Simulation summary

Sr2Ta2O7 [Cmc21] | r2SCAN | formation energy per atom: -3.33 eV per atom
Ge7Si8TeS32 [P2] | r2SCANh | formation energy per atom: -0.53 eV per atom
orthorhombic Ir₃Si [Cmcm] | r2SCAN | formation energy per atom: -0.32 eV per atom; vs experiment: Ir3Si (I4/mcm): formation enthalpy -36.7 kcal/mol (298 K)
trigonal palladium ditelluride [P3̄m1] | r2SCAN | formation energy per atom: -0.33 eV per atom; vs experiment: formation enthalpy -75.75 kJ/mol (298.15 K, solution calorimetry)
tetragonal In₁₃Ni₆Li [I4̄m2] | r2SCAN | formation energy per atom: -0.17 eV per atom
hexagonal ordered Ta₀.₅Nb₀.₅C [P6₃/mmc] | r2SCAN | formation energy per atom: -0.67 eV per atom
orthorhombic BVO [Pbcn] | r2SCAN | formation energy per atom: -2.11 eV per atom
monoclinic USrBa₂O₆ [P2₁/c] | HSE06 | formation energy per atom: -3.22 eV per atom; vs experiment: USrBa2O6 (perovskite type): formation enthalpy -3257.3 kJ/mol (298.15 K, solution calorimetry)
BaYSn2Se [P4/nmm] | r2SCAN+rVV10 | formation energy per atom: -1.18 eV per atom
monoclinic TaMg₂YO₆ [Pc] | r2SCAN | formation energy per atom: -3.27 eV per atom
tetragonal Ti₈Ba₄As₈O₃ [P4/mmm] | r2SCAN | formation energy per atom: -1.64 eV per atom
GdTaO4 [P2/c] | HSE06 | formation energy per atom: -3.35 eV per atom
orthorhombic Ir₄PdCu₄Ba₇O₂₄ [Cmm2] | r2SCAN+U | formation energy per atom: -1.68 eV per atom
tetragonal zinc tetracyanonickelate [P4₂/mcm] | HSEsol | formation energy per atom: 0.18 eV per atom
tetragonal IrRuBaB₂ [I4̄m2] | r2SCAN | formation energy per atom: -0.51 eV per atom
cubic Ti₂In₂O₇ [Fd3̄m] | r2SCAN | formation energy per atom: -2.54 eV per atom
orthorhombic BiAsTe₃ [Fdd2] | r2SCAN+rVV10 | formation energy per atom: -0.12 eV per atom
monoclinic Bi₆Na₅Te₁₂ [P2/m] | r2SCAN+rVV10 | formation energy per atom: -0.57 eV per atom
rhombohedral SnInI₃ [R3̄] | HSE06+D3 | formation energy per atom: -0.44 eV per atom
rhombohedral HfMgN₂ [R3̄m] | PBEsol | formation energy per atom: -1.54 eV per atom
germanium disulfide-II | vdW-DF-cx | formation energy per atom: -0.35 eV per atom; vs experiment: GeS2 (P21/c): formation enthalpy -125 kJ/mol (at 298 K, by fluorine bomb calorimetry)
rhombohedral Al₃FeNbSc [R3m] | r2SCAN | formation energy per atom: -0.38 eV per atom
L10 PtV | r2SCAN | formation energy per atom: -0.64 eV per atom
triclinic TaIrF₉ [P1̄] | r2SCAN+D4 | formation energy per atom: -2.55 eV per atom